{"formula": "rhombohedral Cd1 S2 Se1 Zn2", "sg": "R3m, rhombohedral", "case": "(11-20) face, 5.9 Å film", "xc": "r²SCAN+D4", "theoretical band gap [eV]": 2.60}
{"formula": "tetragonal C1 Sb2 Ti4", "sg": "I4/mmm, tetragonal", "xc": "DFT (PBEsol)", "theoretical band gap [eV]": 0.00}
{"formula": "tetragonal Ta5 W1", "sg": "P4/mmm, tetragonal", "case": "(110) face, 9.2 Å film", "xc": "HISS", "theoretical band gap [eV]": 0.00}
{"formula": "orthorhombic Ge1 In4 S3", "sg": "Pmmn, orthorhombic", "xc": "HISS", "theoretical band gap [eV]": 0.00}
{"formula": "A15 Cr3Rh", "xc": "DFT (PBEsol)", "theoretical band gap [eV]": 0.00, "experiment": "band gap = 0 eV (A15, a metal, no gap)"}
{"formula": "TiTa2Se4", "sg": "C2/m", "xc": "HISS", "theoretical band gap [eV]": 0.00}
{"formula": "cubic Rh1 Sc2 Zn1", "sg": "Fm-3m, cubic", "case": "(110) face, 9.2 Å film", "xc": "WC", "theoretical band gap [eV]": 0.00}
{"formula": "rhombohedral Ag3 Ni3 Sn2", "sg": "R-3m, rhombohedral", "case": "(11-20) face, 4.3 Å film", "xc": "HSE06 hybrid DFT", "theoretical band gap [eV]": 0.00}
{"formula": "monoclinic ordered BaMg0.5Zn0.5Ge", "sg": "C2/m, monoclinic", "xc": "r²SCAN+D3(BJ)-ATM", "theoretical band gap [eV]": 0.00}
{"formula": "monoclinic Cu1 Ni1 O2", "sg": "C2/m, monoclinic", "case": "(100) face, 9.7 Å film", "xc": "TASK", "theoretical band gap [eV]": 0.00, "experiment": "Cu1 Ni1 O2 (phase not stated): band gap = 2.4 eV (sol-gel film, grain size 115 nm)"}
{"formula": "Na3LiNpO5", "sg": "Cm", "xc": "HISS", "theoretical band gap [eV]": 5.11}
{"formula": "Ca4PtAu", "case": "(101) film, about 12 Å thick ({111} on the underlying cubic axes), with Mg for the outermost Ca", "xc": "HSE06 hybrid DFT", "theoretical band gap [eV]": 0.00}
{"formula": "orthorhombic Al1 Co2 Zr2", "sg": "Immm, orthorhombic", "case": "(010) face, 7.8 Å film", "xc": "HSE06 hybrid DFT", "theoretical band gap [eV]": 0.00}
{"formula": "monoclinic Co1 Cu3 Sn6", "sg": "P21/c, monoclinic", "case": "(001) face, 13.7 Å film", "xc": "r²SCAN+rVV10", "theoretical band gap [eV]": 0.00}
{"formula": "Ba1 Co1 Si2", "case": "slab cut parallel to the (100) plane, about 10 Å thick (on the ordered crystal's own axes), with Ca for the outermost Ba", "xc": "HISS", "theoretical band gap [eV]": 0.00}
{"formula": "Sn2SSe", "sg": "Pmc21", "case": "sheet, 2 layers", "xc": "DFT-LDA", "theoretical band gap [eV]": 0.89}
{"formula": "MoNCl3", "sg": "P-1", "case": "sheet, 2 layers", "xc": "N12", "theoretical band gap [eV]": 1.68}
{"formula": "La2MnRh4B4", "sg": "C2/m", "xc": "PBEsol+DMFT", "theoretical band gap [eV]": 0.00}
{"formula": "tetragonal cesium copper tribromide (CsCuBr3)", "sg": "I4/mmm, tetragonal", "xc": "r²SCAN+SOC", "theoretical band gap [eV]": 0.20, "experiment": "CsCuBr3 (orthorhombic, face-sharing octahedral dimers, C2221): band gap = 1.8 eV (powder, 300 K, diffuse reflectance UV-Vis)"}
{"formula": "orthorhombic ordered Mg0.5Cd0.5S0.5Te0.5", "sg": "Pmc21, orthorhombic", "xc": "HSE12s", "theoretical band gap [eV]": 2.23}
{"formula": "tetragonal Fe2 Mn1 Ni1", "sg": "I4/mmm, tetragonal", "xc": "HISS", "theoretical band gap [eV]": 0.00}
{"formula": "Al3 Co1 Ni2 Zr3", "case": "slab cut parallel to the (10-10) plane, about 12 Å thick (on the ordered crystal's own axes), with Pt for the outermost Ni", "xc": "HSE06 hybrid DFT", "theoretical band gap [eV]": 0.00}
{"formula": "perovskite SrIrO3", "sg": "Pnma", "case": "(001) surface, 11.0 Å film", "xc": "DFT-LDA", "remark": "doubtful: the gap is so narrow that the bands may be crossed or inverted", "theoretical band gap [eV]": 0.09, "experiment": "bulk SrIrO3 (Pnma): band gap = 0 eV (a metal, no gap)"}
{"formula": "orthorhombic scandium niobate (ScNbO4)", "sg": "Cmmm, orthorhombic", "xc": "HSE06 hybrid DFT", "theoretical band gap [eV]": 3.65, "experiment": "ScNbO4 (P2/c): optical gap = 4.8 eV (from a fit with excitons, not a Tauc plot, at room temperature, by diffuse reflectance, on a powder)"}
{"formula": "Co4GaSe8", "sg": "F-43m", "case": "(001) surface, 10.0 Å film", "xc": "r²SCAN+rVV10", "theoretical band gap [eV]": 0.00}
{"formula": "Cd3Zn2SeTe4", "sg": "I-4m2", "case": "(100) surface, 8.8 Å film", "xc": "HSE06 hybrid DFT", "theoretical band gap [eV]": 2.10}
{"formula": "monoclinic ordered Ba0.5Sr0.5Sn0.5Ge0.5", "sg": "C2, monoclinic", "xc": "optB86b-vdW", "theoretical band gap [eV]": 0.00}
{"formula": "YTlSSe", "sg": "P63mc", "case": "(11-20) surface, 4.0 Å film", "xc": "HSE06 hybrid DFT", "theoretical band gap [eV]": 3.37}
{"formula": "monoclinic Ca3 Ga2 Pt4", "sg": "C2/m, monoclinic", "case": "(010) face, 6.4 Å film", "xc": "HSE06 hybrid DFT", "theoretical band gap [eV]": 0.00}
{"formula": "tetragonal As1 Ti2", "sg": "I4/mmm, tetragonal", "xc": "PBEsol+DMFT", "theoretical band gap [eV]": 0.00}
{"formula": "monoclinic Al1 Cu4 Mo1", "sg": "C2, monoclinic", "xc": "HSE06 hybrid DFT", "theoretical band gap [eV]": 0.00}
{"formula": "monoclinic Nb2 S4 Se2 W1", "sg": "Cm, monoclinic", "xc": "r²SCAN+D3(BJ)", "theoretical band gap [eV]": 0.00}